hexagonal LaBr₃ by HSE06@PBE → calculated electronic band gap 5.4 eV [experimental value: band gap 5.9 eV]
PbSi₅C₆ [No. 156], biaxially strained by +1.6% in the (101̄0) plane by GFN1-xTB (tight binding) → calculated electronic band gap 1.5 eV
Li₈PbO₆ [No. 148], under 2.5 GPa pressure by r²SCAN → calculated electronic band gap 3.2 eV
MnFeNi₆ [No. 123] by revTPSS → calculated electronic band gap 0.0 eV